DFT results

| Formula | Space group | System | experiment | Method | Remark | Volume [Å³/atom] |
|---|---|---|---|---|---|---|
| wurtzite SiGe | P63mc | - | - | GFN1-xTB (tight binding) | - | 23 |
| YSeH | P-6m2 | uniaxial strain ∥ [11-20]: +1.2% | - | PET-OMAD-S+D3(BJ) (machine-learned potential) | - | 16 |
| PtRuW2 | Pmm2 | - | - | SevenNet-l3i5 (machine-learned potential) | - | 15 |
| ordered Ge0.8125Si0.1875 | Cm | uniaxial strain ∥ [010]: -1.5% | - | GFN1-xTB (tight binding) | - | 24 |
| ordered In0.75Ga0.25P | Pmmm | at 3 GPa | - | PET-MAD-S 1.6 (machine-learned potential) | - | 19 |
| Mg6Se5Te | P3m1 | - | - | SevenNet-0 (machine-learned potential) | - | 28 |
| lithium oxide | Pn-3m | - | Li2O (Fm-3m): volume = 8.22 Å³/atom (diffraction) | RPBE | - | 13 |
| ordered AlAs0.5Sb0.5 | R3m | - | - | DFT (PBE) | - | 27 |
| AlNO4 | P3121 | - | - | DFT (PBE) | - | 10 |
| BaSrTi2O6 | R3m | -1% biaxial strain in the (0001) plane | - | DFT (PBEsol) | - | 12 |
| BiLiO2 | P4mm | biaxially strained by +4.5% in the (100) plane | unstrained BiLiO2 (Ibam): volume = 14.51 Å³/atom (diffraction) | r²SCAN+D4 | - | 14 |
| δ-Ga3Ni5 | - | - | volume = 11.92 Å³/atom (diffraction) | MACE-MPA-0 (machine-learned potential) | - | 12 |
| rorisite (CaFCl) | P4/nmm | - | volume = 17.23 Å³/atom (diffraction) | PET-OMat-S (machine-learned potential) | - | 18 |
| AlGa5P2As4 | R3 | - | - | DFT (PBEsol) | - | 22 |
| GaAlAs2 | P3m1 | - | - | GFN1-xTB (tight binding) | - | 23 |
| Al3ScO6 | R3 | - | - | r2SCAN meta-GGA | - | 9 |
| lutetium nickel borocarbide | I4/mmm | - | - | DFT (PBEsol) | - | 10 |
| Au5AgSn6 | P-3m1 | - | - | SevenNet-0 (machine-learned potential) | - | 24 |
| Cu3Co5 | P-6m2 | biaxially strained by +2.4% in the (0001) plane | - | SevenNet-l3i5 (machine-learned potential) | - | 12 |
| NbScSi2 | Pmc21 | biaxially strained by -1.5% in the (001) plane | - | PET-OMat-S (machine-learned potential) | - | 16 |
| In2GaAlN4 | Pm | - | - | r²SCAN+D3(BJ) | - | 13 |
| FeCoB | Fmmm | +0.8% biaxial strain in the (100) plane | - | DFT (PBEsol) | - | 9 |
| titanium monosilicide | Cmmm | - | - | r2SCAN meta-GGA | - | 14 |
| lanthanum scandate | C2/m | at 9 GPa | LaScO3 (Pnma) at ambient pressure: volume = 13.31 Å³/atom (diffraction) | CHGNet 0.3.0 (machine-learned potential) | - | 13 |
| arsenic triselenide | C2/m | - | volume = 23.13 Å³/atom (diffraction) | CHGNet 0.3.0+D3(BJ) (machine-learned potential) | doubtful: it relaxed to a cell whose proportions differ from the given one's by over 8% | 23 |
| NiFe | Pm-3m | - | NiFe (P4/mmm): volume = 11.49 Å³/atom (diffraction) | DFT (PBE) | - | 12 |
| VEr2C2 | Pnma | - | - | DFT (PBE) | - | 16 |
| aluminum phosphate | P21 | - | AlPO4 (P3221): volume = 12.88 Å³/atom (298 K, diffraction) | DFT (PBE) | - | 16 |
| cupric oxide | P42/mmc | biaxially strained by +1.5% in the (001) plane | unstrained CuO (C2/c): volume = 10.13 Å³/atom (diffraction) | PET-OMat-S (machine-learned potential) | - | 11 |
| Cd3AgPd3Co | P4mm | - | - | PET-OMat-S (machine-learned potential) | - | 17 |
| PtPdGeSi | Pm | - | - | PET-OMat-S (machine-learned potential) | - | 16 |
| Tl-2201 | I4/mmm | - | Tl2Ba2CuO6 (Cmce): volume = 15.87 Å³/atom (diffraction) | PET-MAD-S 1.6 (machine-learned potential) | - | 16 |